Al2Se3 (space group Pna21), pressurized to 1.5 GPa by evGW0@PBEsol => theoretical Eg^dir 1.764 eV; vs observed: Al2Se3 (defect wurtzite, P63mc) at ambient pressure: band gap = 3.1 eV (300 K)
NiZnCl6 (space group R-3), on the lattice of NiCuCl6 by HSE06 hybrid DFT => theoretical Eg^dir 1.507 eV
SnCdPb2Se4 (space group P3m1) by WC => theoretical Eg^dir 1.192 eV
ZrOs2Sn (space group Fm-3m) by SCAN => theoretical Eg^dir 0.899 eV
Sn2PtS3Se3 (space group P3m1), +1.6% biaxial strain in the (0001) plane, other dimensions held by HSE06+D3 => theoretical Eg^dir 1.953 eV, elastic strain energy 6.251 meV/atom, average of the two in-plane principal stresses (tension taken as positive) 2.677 GPa
CdSrNa2Sb2 (space group P-4m2) by HSE06 hybrid DFT => theoretical Eg^dir 0.929 eV
BiSe2 (space group C2/m), [010] axis strained uniaxially by -2.4% by r²SCAN+D3(BJ) => theoretical Eg^dir 0.955 eV
Ba2SrTi3O9 (space group Cm), +3% shear strain between [001] and [100] by optB88-vdW => theoretical Eg^dir 2.446 eV
RuMg2H6 (space group Fm-3m), [111] axis strained uniaxially by +1% by rSCAN => theoretical Eg^dir 3.480 eV
Li2SiO3 (space group Cmc21) by PBEsol+D3(BJ) => theoretical Eg^dir 5.507 eV
HfSrO3 (space group Cmcm), [100] axis strained uniaxially by +2% by r2SCAN meta-GGA => theoretical Eg^dir 3.913 eV; vs observed: HfSrO3 (Pnma): band gap = 6.1 eV (film, spectroscopic ellipsometry)
ordered AlTeBr0.25Cl0.25I0.5 (space group P1) by B3LYP => theoretical Eg^dir 3.249 eV
MoCl6 (space group P-31m), pressurized to 0.5 GPa by evGW0@r²SCAN => theoretical Eg^dir 2.792 eV
Mg2WMoN4 (space group P-6m2) by B3LYP => theoretical Eg^dir 2.698 eV
Pb2SnSTe2 (space group I4/mmm), at 4.5 GPa by HLE17 => theoretical Eg^dir 0.587 eV
SnLa2SrO6 (space group R3), (0001) in-plane biaxial strain of +2% by GW (G0W0 from r²SCAN) => theoretical Eg^dir 5.411 eV
ordered Sc0.5Ga0.5YN2 (space group Cmmm), cell parameters taken from ScIn2GaN4 by DFT (PBEsol) => theoretical Eg^dir 0.193 eV
CsPH (space group P1) by AM05 => theoretical Eg^dir 2.162 eV
BaNiO3 (space group P63mc), +2% biaxial strain in the (10-10) plane, other dimensions held by DD-PBE0 => theoretical Eg^dir 3.070 eV
PbH4 (space group I-43m) by B3PW91 => theoretical Eg^dir 7.105 eV
H2TeAsF5 (space group P21) by MS2 (remark: doubtful: the cells may differ in a second way, such as a distortion that only some of them made, so their differences needn't come from the stated change) => theoretical Eg^dir 3.355 eV
ordered Na0.5Li0.5VSe1.5S0.5 (space group C2/m), (001) in-plane biaxial strain of +3% by SCAN+rVV10 => theoretical Eg^dir 0.617 eV
Li2O (space group Pnma), under uniaxial strain of +1.5% in the [001] direction, other dimensions fixed by mBJ => theoretical Eg^dir 7.939 eV
CdIn2GeAs4 (space group I-42m) by HSE06 hybrid DFT => theoretical Eg^dir 0.402 eV
Ba2LaNbO6 (space group C2/m) by DD-r²SCANH => theoretical Eg^dir 5.401 eV
In7AlSb8 (space group Amm2) by HSE06 hybrid DFT => theoretical Eg^dir 0.500 eV
ordered In0.5Ga0.5P0.75As0.25 (space group P3m1) by DFT-LDA (remark: doubtful: the gap is so narrow that the bands may be crossed or inverted) => theoretical Eg^dir 0.096 eV
InSb3S3Te3 (space group Pm) by r²SCAN0 => theoretical Eg^dir 1.548 eV
cyclohexasulfur (S), pressurized to 2 GPa by rev-vdW-DF2 => theoretical Eg^dir 1.712 eV
chalcopyrite SnZnAs2, (001) in-plane biaxial strain of -1.5% by r²SCAN+D3(BJ) => theoretical Eg^dir 0.346 eV; vs observed: unstrained SnZnAs2 (I-42d): band gap = 0.7 eV
TiPbAs2O8 (space group P-3) by HSE06 hybrid DFT => theoretical Eg^dir 4.386 eV, 50th-percentile optical transition energy 8.097 eV
Ga6InAs6Sb (space group R3m), pressurized to 6 GPa by r2SCAN meta-GGA => theoretical Eg^dir 0.366 eV